DFT results

When NaSnN (P63mc) is calculated with r2SCAN, the formation energy is -0.17 eV/atom. When Ca4AuIn3 (Im-3m) is calculated with PBEsol, the formation energy is -0.54 eV/atom. When BiTeI (P-3m1, no. 164) is calculated with rev-vdW-DF2, the formation energy is -0.35 eV/atom. In experiments on BiTeI (P3m1), the formation enthalpy is -82.58 kJ/mol, or -0.2853 eV/atom (298 K, EMF data of Aliev and Babanly 2008). We ran r²SCAN+rVV10 on TaO2 (P-421m) and found that its formation energy is -2.86 eV/atom. When YbGaAl (P-3m1, no. 164) is calculated with r2SCAN, the formation energy is -0.55 eV/atom. When InPbPSe (P3m1, no. 156) is calculated with rev-vdW-DF2, the formation energy is -0.21 eV/atom. When SrInSn2 (I4/mcm, no. 140) is calculated with r²SCAN+rVV10, the formation energy is -0.44 eV/atom. When Ge2C (P42/ncm) is calculated with BEEF-vdW, the formation energy is 0.44 eV/atom. We ran r²SCAN+rVV10 on Li2Hg3PbBi4 (P4/mmm, no. 123) and found that its formation energy is -0.12 eV/atom. When NaLiO (P213, no. 198) is calculated with vdW-DF3-opt2, the formation energy is -1.64 eV/atom. We ran r²SCAN+rVV10 on Li2MoO3(TeO3) (P-3, no. 147) and found that its formation energy is -1.94 eV/atom. When cubic Li3Bi is calculated with r²SCAN+rVV10, the formation energy is -0.62 eV/atom. In experiments on Li3Bi (Fm-3m), the formation enthalpy is -55.5 kcal/mol (298 K).